First-principles data

1. tetragonal Mo2N (dimolybdenum nitride) (space group I41/amd): HSEsol formation energy from the elements -0.35 eV/atom [experimental value: formation enthalpy = -69.61 kJ/mol (powder, 298 K, combustion calorimetry)]
2. hexagonal RbSc(SeO3)2 (space group P63mc): revTPSS formation energy from the elements -1.75 eV/atom